First-principles data

According to DFT (r2SCAN), substitutional Se on the I site (Se_I) in NaICl₂ in #194 (substituted fraction x = 1/8) has a length of lattice vector a of 4.316 Å, a c-axis length of 15.59 Å, an average distance from the impurity site to the 2 nearest atoms of 2.445 Å and a change in average atomic volume of -2.030 %.
At the HISS level, the Fe₂Ir (100) surface in #12 (4.2 Å thick) shows a magnetic moment per atom of 2.6 μB per atom.
At the hybrid DFT (HSE06) level, MnWIr₆ in #187 (remark: not the ground state) shows a theoretical band gap of 0.0 eV.
According to DFT-PBEsol, CaNi₄Ga₆ in #187 has a Debye temperature from elastic constants of 355.3 K.
According to DFT (r2SCAN), the orthorhombic perovskite ScCrO₃ (001) surface (5.0 Å thick) (remark: not the ground state) has an electron affinity (EA) of 3.6 eV.
Measurements on TaC (Fm-3m) find a volume of 11.04 Å³/atom (diffraction). According to DFT-PBEsol, rock-salt TaC in Fm-3m has a volume per atom of 11 A^3/atom.
According to DFT (r2SCAN), the Nb₂Sn (001) surface in #139 (13.6 Å thick) has a nearest-neighbor distance averaged over all atoms of 2.849 Å, a film thickness (nucleus to nucleus) of 11.67 Å and a smallest interatomic separation of 2.790 Å.
According to hybrid DFT (HSE06), a neutral Mn vacancy defect (Va_Mn) in V₆MnIn in #200 (pure-element reservoirs, 32-atom supercell) (remark: doubtful: it includes the strain energy of another functional's geometry) has a formation energy of 1.1 eV.
At the DFT-PBEsol level, substitutional Sb on the Cu site (Sb_Cu) in 2H-CuAlO₂ in #194 (substituted fraction x = 1/8) (remark: doubtful: the moment doesn't fit the electron count, so bands are partly filled on this k-mesh) shows a net spin magnetisation per cell of 0.872 μ_B and a maximum local spin moment of 0.148 μ_B.
At the r2SCAN+SOC level, substitutional Cd on the Nb site (Cd_Nb) in Nb₃Al₂C in #213 (substituted fraction x = 1/12) shows a theoretical HOMO-LUMO gap of 0.000 eV.
At the DFT (r2SCAN) level, Ir₃Ni₅ in #65 shows a length of lattice vector a of 7.108 Å, a b-axis lattice constant of 7.345 Å and a c-axis length of 3.661 Å.
According to hybrid DFT (HSE06), the Fe₃B₂ (101) surface in #127 (7.5 Å thick) (remark: doubtful: it includes the strain energy of another functional's geometry) has a surface energy per unit area of 3.1 J/m².
According to DFT-PBEsol, CsSr₂BiO₅ in #71 has a volume per atom of 17 A^3/atom.
At the DFT-PBEsol level, the Fe₂PtNi (112̄0) surface in #166 (7.8 Å thick) shows a workfunction of 4.7 eV.
At the MACE-MPA-0 (machine-learned potential) level, Ti5Ru6As in Immm shows a modulus of rigidity (Hill average) of 100.6 GPa, a Young's modulus E in the Hill approximation of 265.0 GPa, a Poisson's ratio (Hill) of 0.317, a polycrystalline P-wave velocity of 6.492 km/s, a transverse sound velocity v_t of the polycrystalline aggregate of 3.361 km/s and a Debye temperature from elastic constants of 461.4 K.
At the MACE-MPA-0 (machine-learned potential) level, SrIn2SnO6 in R-3 shows a lowest q = 0 optical phonon frequency ν_opt (minus sign if imaginary) of 95.12 1/cm.
According to DFT-PBEsol, the Zr₄CoGa (101) surface in #124 (4.1 Å thick) has a theoretical band gap of 0.0 eV.
According to DFT-PBEsol, a neutral Ta vacancy defect (v_Ta) (next to 8 Mo) in TaMo in #99 (calculated in a cell of 24 atoms) has an average DOS within approximately ±0.4 eV of the Fermi level of 0.830 states/eV per atom.
At the AM05 level, AuAg₅ in #123 shows an average DOS within approximately ±0.2 eV of the Fermi level of 0.247 states/eV per atom.
According to DFT-PBEsol, a neutral O vacancy defect (v_O) (site 3 of 3) in melilite-type Sr₂MnGe₂O₇ (pure-element reservoirs, 48-atom supercell) has a formation energy of 3.3 eV.
At the DFT-PBEsol level, Sb₂GeO₅ in #36 shows an electron band mass of 0.56 m0.
According to r2SCAN+rVV10, substitutional Se on the Cl site (Se_Cl) in ZrCl₂I₂ in #13 (substituted fraction x = 1/12) has a net spin magnetisation per cell of 1 μ_B and a maximum local spin moment of 0.430 μ_B.
According to MGGAC, HfTiW₂As₄ in #8 has an average DOS within approximately ±0.4 eV of the Fermi level of 0.376 states/eV per atom.
At the HSE06+D3(BJ) level, a two-dimensional crystal of Pt₄SSe₄Te₃ in #6 (1L) (remark: doubtful: it includes the strain energy of another functional's geometry) shows an enthalpy of formation of -0.3 eV atom⁻¹.